DFT results

We ran r²SCAN on Zr2Ni2In (P4/mbm, #127) and found that its calculated band gap is 0.0 eV.
When La3BiO6 (P2_1/m, #11) is calculated with HSE06, the calculated band gap is 3.8 eV.
We ran HSE06 on BaSc2Te4 (Pnma, #62) and found that its calculated band gap is 1.0 eV.
Measurements on Cu2Te (phase not stated) find an optical gap of 1.08 eV. When cubic Cu2Te is calculated with HSE06, the calculated band gap is 0.9 eV.
We ran HSE06 on half-Heusler ZrPtSn and found that its calculated band gap is 1.3 eV.
When Na2SiTe4 (P2_1/c, #14) is calculated with HSEsol, the calculated band gap is 1.6 eV.
We ran G0W0 with spin-orbit coupling on Na3LaO3 (Pm-3m, #221) and found that its calculated band gap is 2.6 eV.
Experiment gives V5O9 (P-1) a band gap of 0.2 eV. When Magnéli phase V5O9 is calculated with HSE06, the calculated band gap is 1.5 eV.
When Ba2YbTaO6 (Fm-3m, #225) is calculated with r²SCAN, the calculated band gap is 0.9 eV.
When MgZnTi2O6 (R3, #146) is calculated with HSE06, the calculated band gap is 5.0 eV.
When MgAl2SiN4 (Pmn21) is calculated with HSE06, the calculated band gap is 5.7 eV.
We ran HSE06 on K2NaGaP2 (Ibam, #72) and found that its calculated band gap is 2.2 eV.
We ran HSE06 on ordered HgSe0.875S0.125 (F-43m, #216) and found that its calculated band gap is 0.0 eV.
In the lab, Cs2TeBr6 (Fm-3m) shows an optical gap of 2.68 eV (powder, UV-visible absorption). When vacancy-ordered double perovskite Cs2TeBr6 (Fm-3m, #225) is calculated with HSE06, the calculated band gap is 2.5 eV.
When NaCaPO4 (Cmcm) is calculated with HSE06, the calculated band gap is 6.7 eV.
When Ca4HgO5 (C2/m, #12) is calculated with HSE06, the calculated band gap is 2.9 eV.
When Lu2Se2S (Fddd, #70) is calculated with G0W0 with spin-orbit coupling, the calculated band gap is 2.5 eV.
When Bi12ZrO20 (I23) is calculated with HSE06, the calculated band gap is 3.4 eV.
When AcGaO3 (Pm-3m, #221) is calculated with HSE06, the calculated band gap is 4.9 eV.
When (SOF3)(PF6) (Pnma, #62) is calculated with HSE06, the calculated band gap is 7.3 eV.
We ran r2SCAN+rVV10 on RaBrCl (Pnma, #62) and found that its calculated band gap is 5.1 eV.
Experiment gives Ta3Sn (Pm-3n) a band gap of 0 eV (A15, a metal, no gap). We ran r²SCAN on A15 Ta3Sn and found that its calculated band gap is 0.0 eV.
When Nb3WMo (C2/m, #12) is calculated with r²SCAN, the calculated band gap is 0.0 eV.
When PrCrB4 (Pbam) is calculated with HSE06 (remark: 4f levels left out), the calculated band gap is 0.0 eV.